Simulation summary

PbTaSe2 (P-6m2, #187), pressure: 4 GPa by DFT (PBE) => V/N 24 Å^3/atom [experimental value: PbTaSe2 (P-6m2) at ambient pressure: volume = 23.96 Å³/atom (diffraction)]
YCs2AsSe (P-6m2, #187) by SCAN (remark: doubtful: the gap is so narrow that the bands may be crossed or inverted) => computed lowest direct band-gap energy E_dir 0.102 eV
half-Heusler SnAuMg, pressure: 4.5 GPa by DFT (PBE) => lattice parameter a 6.388 Å, ρ_calc 8.665 g/cm³, average nearest-neighbour interatomic distance 2.766 Å, d_min(Au–first shell) 2.766 Å, maximum first-shell Au–neighbour separation r_max 2.766 Å, ΔV/V_0 -5.538 % [experimental value: SnAuMg (F-43m) at ambient pressure: a = 6.41 Å (diffraction)]
Hf2NbTiO8 (P-42m), -1.5% biaxial strain in the (001) plane by DFT (PBEsol) (remark: doubtful: the cells may be in different spin or electronic states, so their differences needn't come from the stated change) => E_strain 6.879 meV per atom, mean in-plane stress σ_∥ (positive = tensile) -7.205 GPa